[r2SCAN+D3(BJ)] Cd3O2S in Cc, Au substituting for Cd (next to 3 O), 1 in 18: total magnetic moment per cell = 1 μB, maximum site-projected spin moment = 0.292 μB
[r2SCAN] C4Hf6N3Ti in R3m, O dopant on a N site (O_N) (site 3 of 3), substituted fraction x = 1/12: unit-cell parameter a = 3.227 Å, c = 55.08 Å, mean dopant-site bond length (CN = 6) = 2.355 Å, volume change per atom = 0.074 %
[PBEsol] Hf2Sc8Zr in P-1, (001) surface, slab thickness = 13.7 Å: surface energy σ = 1.45 J m-2
[r2SCAN] Mg2ScZn in P4mm, (110) surface, slab thickness = 4.4 Å: mean distance to the closest neighbouring atom = 2.812 Å, vertical distance between the film's topmost and bottommost nuclei = 2.578 Å, smallest interatomic separation = 2.722 Å
[PBEsol] chalcopyrite silver gallium selenide in I-42d, Cu dopant on an Ag site (Cu_Ag), substituted fraction x = 1/10: theoretical gap between the highest occupied and lowest unoccupied levels = 0.190 eV, theoretical max. energy gap near EF = 0.216 eV [observed: undoped AgGaSe2 (I-42d): band gap = 1.77 eV (optical transmission edge)]
[r2SCAN+D4] Bi4SeTe5 in P2/m: mean atomic volume = 34.3 Å3/atom
[PBEsol] Al12Mo in Im-3 (remark: doubtful): mean density of states in a window of roughly ±0.4 eV centred on EF = 0.319 states/eV per atom
[r2SCAN+D3(BJ)] vanadium disulfide in Cmce, isolated sheet, 1 ML: energy of cleavage = 0.42 J m-2
[rev-vdW-DF2] CaSn2SrZn2 in P3m1, Ba dopant on a Sr site (Ba_Sr), substituted fraction x = 1/4 (remark: doubtful: it includes the strain energy of another functional's geometry): substitution energy E_sub = 0.06 eV
[LDA] GeSi3Sn in R-3m, Mg dopant on a Sn site (Mg_Sn), substituted fraction x = 1/6 (remark: doubtful: it includes the strain energy of another functional's geometry): substitution energy E_sub = 1.38 eV
[SevenNet-0 (machine-learned potential)] AuRb3Sn4 in Pmmn, (100) surface, slab thickness = 10.6 Å: surface energy σ = 0.10 J m-2
[SOGGA] BeSTe2Zn2 in P6_3mc: mean atomic volume = 22.8 Å3/atom
[PBEsol] Al5N4P in I-4m2, neutral N vacancy (V_N) (site 1 of 2), 50-atom supercell, referenced to the pure elements: defect formation enthalpy ΔHf = 4.65 eV
[LDA] AlBaPd2 in Pmmn, (100) surface, slab thickness = 8.6 Å (remark: doubtful: it includes the strain energy of another functional's geometry): surface energy σ = 1.09 J m-2
[r2SCAN] Cu2Mg3PdY3 in P-62m, (10-10) surface, slab thickness = 6.4 Å: surface energy σ = 1.24 J m-2
[r2SCAN+rVV10] Ag6CaIn6 in C2/m: mean density of states in a window of roughly ±0.4 eV centred on EF = 0.306 states/eV per atom